Calculated properties

| crystal | space group | case | functional | remark | result | lab value |
|---|---|---|---|---|---|---|
| Eu₂Bi₂O₅ | P2₁/c, #14 | - | PBE+U | - | largest spin moment on one atom 6.720 μB | - |
| ordered CoW₀.₅Mo₀.₅O₄ | P2, #3 | - | GGA-PBE | - | largest spin moment on one atom 2.551 μB | - |
| Sr₂NiSn₂O₇ | P4̄2₁m, #113 | - | PBE+U | - | largest spin moment on one atom 1.780 μB | - |
| Mn₉Ni₃O₁₆ | C2, #5 | - | PBE+U | - | largest spin moment on one atom 4.550 μB | - |
| KLaCrO₃ | C2, #5 | +1.6% (001) biaxial strain | GGA-PBEsol | - | largest spin moment on one atom 2.486 μB; energy relative to the unstrained cell 4.695 meV/atom; mean in-plane stress, positive in tension 3.137 GPa | - |
| KNiInF₆ | Imma, #74 | - | r²SCAN | - | largest spin moment on one atom 1.760 μB | - |
| ilmenite-type MnNiO3 | R-3 | +0.8% biaxial strain in the (0001) plane | PBEsol+U | - | largest spin moment on one atom 2.941 μB | unstrained MnNiO3 (R-3): ordered moment 2.2 μB (for Mn, neutron diffraction) |
| EuRh₂As₂ | I4/mmm, #139 | - | GGA-PBE | - | largest spin moment on one atom 6.548 μB | - |
| V2S3Se | - | sheet, +2% biaxial strain in its plane | HSEsol | doubtful: the run may have ended in a false, metastable or unconverged electronic or spin state | largest spin moment on one atom 1.262 μB | - |
| antiperovskite Co₄N | - | - | HSEsol | - | largest spin moment on one atom 1.971 μB | Co4N (Pm-3m): ordered moment 1.48 μB (film, for Co, 300 K, XMCD) |
| H₂InCrO₄ | Pm, #6 | - | r²SCAN | - | largest spin moment on one atom 2.906 μB | - |
| Sr₂MnFeO₆ | P4/mmm, #123 | applied [110]–[001] shear of +2.25% | HSEsol | - | largest spin moment on one atom 3.552 μB | - |
| ZrNbTi₂O₈ | C222, #21 | - | LAK | - | largest spin moment on one atom 0.329 μB | - |
| TaVO₄ | Cmmm, #65 | - | GGA-PBE | doubtful | largest spin moment on one atom 1.755 μB | - |
| tavorite LiHFePO₅ | - | ferromagnetic | mBJ | - | largest spin moment on one atom 4.255 μB | - |
| MnZnO₃ | R32, #155 | - | LDA | - | largest spin moment on one atom 2.478 μB | - |